Crystal & Symmetry & Case & Method & Remark & Result & measured \\
\hline
TiZrGe & P4/nmm & - & HSE12s+SOC & - & volume 18.3 Å³ per atom & - \\
Mg2CdZnO4 & I-42m, No. 121 & +2.4% biaxial strain in the (001) plane, other dimensions held & DFT (r2SCAN) & - & calculated smallest direct gap 1.817 eV & - \\
LuTaO4 & I41/a & - & hybrid DFT (HSE06) & - & calculated band gap 5.95 eV & - \\
Ag2WS4 & I-42m, No. 121 & - & SG4 & doubtful: it includes the strain energy of another functional's geometry & formation energy -0.24 eV per atom & - \\
PbZnSnTe3 & Imm2 & - & HSEsol & - & density of states within about 0.2 eV of the Fermi level 0.087 states/eV per atom & - \\
W2AgRh & Pmm2, No. 25 & on the lattice of W2IrRh & DFT (r2SCAN) & - & resistivity at 300 K 22.5 μΩ cm & - \\
SnGeSi2O8 & P2/m, No. 10 & - & hybrid DFT (HSE06) & - & calculated band gap 4.53 eV & - \\
HgF2 & Pnma & +3% uniaxial strain along [100] & DFT (PBEsol) & - & volume 13.0 Å³ per atom & unstrained HgF2 (Fm-3m): volume = 14.17 Å³/atom (diffraction) \\
LiNbO2 & P6_3/mmc, No. 194 & +2% biaxial strain in the (10-10) plane & DFT-LDA & - & energy relative to the unstrained cell 8.074 meV/atom; mean in-plane stress, positive in tension 7.034 GPa & - \\
NaBaAs & P6_3/mmc, No. 194 & - & DFT (r2SCAN) & - & volume 31.0 Å³ per atom & - \\
In3AlP2Sb2 & P3m1, No. 156 & - & HISS & - & calculated smallest direct gap 0.462 eV; hole mass (harmonic mean over directions) 0.171 m_e; shear modulus (Hill average) 31.92 GPa; Young's modulus (Hill average) 81.71 GPa; elastic constant C11 104.9 GPa; elastic constant C12 40.20 GPa & - \\
LaAgOS & Cmme, No. 67 & - & DFT (r2SCAN) & - & calculated smallest direct gap 2.286 eV & - \\
YGaAlN3 & P63mc & - & HSE06+BSE & - & refractive index at 589 nm with excitons 2.563 & - \\
OsC4O4 & Ibam & - & rVV10 & - & calculated band gap 2.16 eV & - \\
BaAl2Ga2 & I4/mmm & on the lattice of BaAl2Sn2 & DFT (PBEsol) & - & density of states within about 0.2 eV of the Fermi level 0.464 states/eV per atom; Drude plasma energy (mean over directions) 4.375 eV; Drude plasma energy (in the basal plane) 5.023 eV; Drude plasma energy (along c) 2.639 eV; resistivity times mean free path, ρλ (mean over directions) 18.11 10⁻¹⁶ Ω m²; resistivity times mean free path, ρλ (in the basal plane) 14.08 10⁻¹⁶ Ω m² & - \\
In4Al4PAs7 & R3m & - & PET-MAD-S 1.6 (machine-learned potential) & - & bulk modulus 63 GPa & - \\
SiGe3O8 & P-4, No. 81 & +1.2% biaxial strain in the (001) plane & hybrid DFT (HSE06) & - & lattice constant a 5.120 Å; lattice constant c 7.492 Å; density 3.162 g/cm³; mean distance to the nearest neighbour 1.689 Å; shortest distance from Si to its first shell of neighbours 1.623 Å; longest distance from Si to its first shell of neighbours 1.623 Å & - \\
MgTa2S6 & C2/m, No. 12 & - & DFT (r2SCAN) & - & bulk modulus 26 GPa & - \\
Sc2GaN3 & I4/mmm, No. 139 & -1% biaxial strain in the (001) plane & MACE-MPA-0+D3(BJ) (machine-learned potential) & - & volume 10.6 Å³ per atom & - \\
LiAgIn2 & Fm-3m, No. 225 & - & MACE-MPA-0 (machine-learned potential) & - & volume 20.5 Å³ per atom & - \\
argutite (GeO2) & - & +3% shear strain between [001] and [100] & PBEsol on HSE06 bands + spin-orbit coupling & - & electron mobility at 300 K (mean over directions) 425.6 cm²/(V s) & - \\
Cs2SrCdBi2 & P-4m2, No. 115 & - & SevenNet-l3i5 (machine-learned potential) & - & volume 44.7 Å³ per atom & - \\
W2IrRh & P4/mmm, No. 123 & - & DFT (r2SCAN) & - & volume 14.8 Å³ per atom & - \\
stannite Cu2CdSiTe4 & - & -2% uniaxial strain along [100] & PET-MAD-S 1.6 (machine-learned potential) & - & energy relative to the unstrained cell 1.242 meV/atom; uniaxial stress, positive in tension -0.690 GPa & - \\
Sr2ZnSbAs & Cmc2_1, No. 36 & - & hybrid DFT (HSE06) & - & calculated smallest direct gap 1.391 eV & - \\
Ca4Si2Se7S & Pm, No. 6 & +1.6% biaxial strain in the (100) plane & DFT (PBEsol) & - & volume 25.1 Å³ per atom & - \\
Ba2Au & R-3m, No. 166 & on the lattice of Ba2Pt & DFT (r2SCAN) & - & resistivity from phonons at 300 K (in the basal plane) 78.37 μΩ cm; resistivity from phonons at 300 K (along c) 46.31 μΩ cm; electron-phonon coupling constant λ 0.488; electrons' mean free path at 300 K 3.817 nm & - \\
K2TeBr3Cl3 & Cm, No. 8 & on the lattice of Rb2TeBr3Cl3 & hybrid DFT (HSE06) & - & calculated band gap 3.25 eV & - \\
KSeAsS & Cc, No. 9 & - & SG4 & - & volume 31.9 Å³ per atom & - \\
BaNiLiGa & R3m, No. 160 & - & DFT (r2SCAN) & - & volume 22.6 Å³ per atom & - \\
GeSSe & Cc, No. 9 & - & DFT (r2SCAN) & - & mean electron effective mass 0.77 electron masses & - \\
Mg2Sc2Pt3 & R-3m, No. 166 & - & DFT (r2SCAN) & - & calculated band gap 0.00 eV & - \\